{"formula": "TiW", "sg": "P42/mmc", "xc": "AM05", "remark": "doubtful: it includes the strain energy of another functional's geometry", "formation energy per atom [eV/atom]": 0.0}
{"formula": "PdB2F8", "sg": "C2/m", "xc": "vdW-DF3-opt1", "remark": "doubtful: it includes the strain energy of another functional's geometry", "formation energy per atom [eV/atom]": -2.3}
{"formula": "CsMnOsO6", "sg": "P-31m", "xc": "GGA-PBEsol", "formation energy per atom [eV/atom]": -1.3}
{"formula": "Tl5AuO2Se", "sg": "P4/mmm", "xc": "SCAN+rVV10", "formation energy per atom [eV/atom]": -0.3}
{"formula": "AgNiRhCl6", "sg": "P-31m", "xc": "rev-vdW-DF2", "formation energy per atom [eV/atom]": -0.7}
{"formula": "Ca2GeSe4", "sg": "P21/m", "xc": "PET-OMAD-S (machine-learned potential)", "formation energy per atom [eV/atom]": -1.2}
{"formula": "CoCd2", "sg": "Fddd", "xc": "vdW-DF2", "remark": "doubtful: it includes the strain energy of another functional's geometry", "formation energy per atom [eV/atom]": 0.3}
{"formula": "M'-YTaO4", "experiment": "formation enthalpy -2067 kJ/mol (M' monoclinic, powder, 298 K, oxide melt solution calorimetry with literature oxide enthalpies)", "xc": "SevenNet-0+D3(BJ) (machine-learned potential)", "formation energy per atom [eV/atom]": -3.4}